PET-OMAD-S (machine-learned potential) gives hexagonal Sc2Si in No. 194 (at the lattice parameters of Sc2Al) a lowest Γ-point phonon frequency excluding acoustic modes (imaginary reported as negative) of 126.0 cm-1. AM05 predicts that trigonal AgCuAl in No. 156 (at the lattice parameters of PtCuAl) has an average DOS within approximately ±0.2 eV of the Fermi level of 0.295 states/eV per atom and a mean Fermi speed of 9.028 10⁵ m/s. DFT-PBEsol gives 3R-CaGe2 in R-3m a ρ_calc of 4.382 g cm⁻³, an average nearest-neighbor distance ⟨dNN⟩ of 2.711 Å, a cell parameter a of 3.948 Å, a unit-cell edge length c of 15.61 Å and an avg. NN distance at the Ge site (3 neighbors) of 2.535 Å. DFT-PBEsol predicts that AgCuGe2 in P-3m1 (remark: without LO-TO splitting) has a highest-frequency Γ mode without LO–TO splitting of 220 cm-1. DFT-PBEsol predicts that cubic ordered LiI0.25Br0.75 in No. 221 has a ρ_calc of 3.818 g cm⁻³, an average nearest-neighbor distance ⟨dNN⟩ of 2.778 Å, a cell parameter a of 5.556 Å, an average nearest-neighbor distance around Br (CN = 6) of 2.778 Å and an average nearest-neighbor distance around I (CN = 6) of 2.778 Å. DFT-PBEsol gives hexagonal NbRh in No. 194 an average DOS within approximately ±0.2 eV of the Fermi level of 0.778 states/eV per atom, a mean Fermi speed of 4.274 10⁵ m/s, a direction-averaged Drude plasma frequency of 5.521 eV, an ωp (basal plane) of 5.400 eV, a bare c-axis plasma frequency ωp,c of 5.753 eV and a direction-averaged resistivity scaling figure of merit (ρ0λ) of 8.471 10⁻¹⁶ Ω m². CHGNet 0.3.0 (machine-learned potential) gives GaAl2N3 in I4/mmm (-1.5% biaxial strain in the (100) plane) a volume per atom of 8.8 A^3/atom. DFT-PBEsol gives C15 SrPd2 a Poisson's ratio νH in the Hill approximation of 0.326, a longitudinal wave velocity of the polycrystalline aggregate of 4.193 km/s, a shear sound speed (polycrystalline) of 2.132 km/s and a Debye temperature from elastic wave velocities of 263.8 K. DFT-PBEsol gives L12 Au3Pd in Pm-3m a mean Fermi speed of 9.146 10⁵ m/s, a direction-averaged Drude plasma frequency of 7.268 eV and a direction-averaged resistivity scaling figure of merit (ρ0λ) of 9.455 10⁻¹⁶ Ω m². DFT (r2SCAN) predicts that rock-salt lanthanum monosulfide in No. 225 (1 GPa) has an electron-phonon coupling constant λ of 0.410 and a mean free path le of conduction electrons at 300 K of 6.819 nm. DFT-PBEsol gives BeZnS2 in P3m1 (+3% biaxial strain in the (0001) plane, other dimensions held) an average nearest-neighbor distance ⟨dNN⟩ of 2.189 Å, a minimum first-shell coordination distance d_min of Zn of 2.309 Å and a d_max from Zn to its first coordination shell of 2.331 Å. DFT-PBEsol gives zinc-blende mercury telluride (4 GPa) a bulk modulus B0 of 63 GPa. Measurements on HgTe (zincblende, F-43m) at ambient pressure find a bulk modulus of 44 GPa. PBE0@PBE gives tetragonal carbon dioxide (CO2) in No. 122 a calculated Eg^dir of 11.06 eV. PET-OMAD-S (machine-learned potential) gives cubic Zr4C3N in No. 221 a bulk modulus B0 of 221 GPa. HSE06@PBE gives rock-salt barium sulfide (biaxially strained by -2% in the (001) plane) a calculated band gap of 2.93 eV. In the lab, unstrained BaS (Fm-3m) shows a band gap of 3.81 eV (an indirect gap, at an unstated temperature). optB88-vdW predicts that GaAl2NP2 in P3m1 (-0.75% biaxial strain in the (0001) plane) has a calculated band gap of 0.18 eV. RPBE gives RuMo3N4 in P-6m2 (on the lattice of TaMo3N4) an average DOS within approximately ±0.2 eV of the Fermi level of 0.530 states/eV per atom. DFT-PBE gives MgGeN2 in R3m a volume per atom of 12.4 A^3/atom. DFT-PBEsol predicts that trigonal ordered Mg0.5Zn0.5Se in No. 156 has a lowest Γ-point phonon frequency excluding acoustic modes (imaginary reported as negative) of 50.11 cm-1, a relative permittivity εr (electronic contribution, averaged over directions) of 6.013 and an orientationally averaged refractive index in the long-wavelength limit of 2.452. DFT-PBEsol predicts that Pb2SnS3 in I4/mmm has a volume per atom of 25.0 A^3/atom. r²SCAN+SOC gives tetragonal MoCu in No. 123 an average DOS within approximately ±0.2 eV of the Fermi level of 0.678 states/eV per atom and a mean Fermi speed of 5.868 10⁵ m/s. GW (G0W0 from PBE) predicts that 1T-tin disulfide (+1.6% (0001) biaxial strain, out-of-plane dimension fixed) has a calculated band gap of 1.85 eV. Experimentally, unstrained SnS2 (P-3m1) has a band gap of 2.31 eV. DFT-PBEsol predicts that rock-salt TiN in Fm-3m (-2.4% uniaxial strain along [110]) has a volume per atom of 9.2 A^3/atom. In the lab, unstrained TiN (Fm-3m) shows a volume of 9.49 Å³/atom (diffraction). PBE0@PBE gives rock-salt barium selenide in No. 225 a calculated Eg^dir of 3.678 eV. Experimentally, it has a smallest direct gap of 3.66 eV (NaCl structure, 2 K, at X). GW (G0W0 from PBE) gives indium phosphide (InP) a calculated Eg^dir of 1.288 eV. Experimentally, it has a band gap of 1.41 eV. DFT (r2SCAN) predicts that tetragonal TiMo3 in No. 123 (remark: without LO-TO splitting) has a highest-frequency Γ mode without LO–TO splitting of 302 cm-1. DFT (r2SCAN) predicts that Pt2In3 in P-3m1 has an average DOS within approximately ±0.2 eV of the Fermi level of 0.206 states/eV per atom, a direction-averaged Drude plasma frequency of 5.407 eV, an ωp (basal plane) of 5.897 eV, a bare c-axis plasma frequency ωp,c of 4.259 eV, a direction-averaged resistivity scaling figure of merit (ρ0λ) of 18.49 10⁻¹⁶ Ω m² and a ρλ figure of merit for basal-plane transport of 15.79 10⁻¹⁶ Ω m². DFT-PBEsol gives TiNi2Sn in Fm-3m (at 4 GPa) a bulk modulus B0 of 193 GPa. DFT-PBEsol gives LiRuIn2 in Fm-3m an average DOS within approximately ±0.2 eV of the Fermi level of 0.494 states/eV per atom, a mean Fermi speed of 6.454 10⁵ m/s, a polycrystalline shear modulus in the Voigt-Reuss-Hill approximation of 46.19 GPa, a Hill Young's modulus EH of 121.5 GPa, a second-order elastic constant C11 of 137.6 GPa and a second-order elastic constant C12 of 95.32 GPa. PET-MAD-S 1.6 (machine-learned potential) gives gallium antimonide (GaSb) (biaxially strained by -1% in the (001) plane) (remark: without LO-TO splitting) a highest-frequency Γ mode without LO–TO splitting of 225 cm-1. When unstrained GaSb (zinc blende, F-43m) is measured, the highest zone-centre phonon is 225.6 cm⁻¹ (Raman scattering). DFT (r2SCAN) gives HfRhCoAl in P4mm an average DOS within approximately ±0.2 eV of the Fermi level of 0.525 states/eV per atom and a mean Fermi speed of 3.749 10⁵ m/s. MS2 gives α-tin (biaxially strained by +0.75% in the (110) plane) an average DOS within approximately ±0.2 eV of the Fermi level of 0.050 states/eV per atom.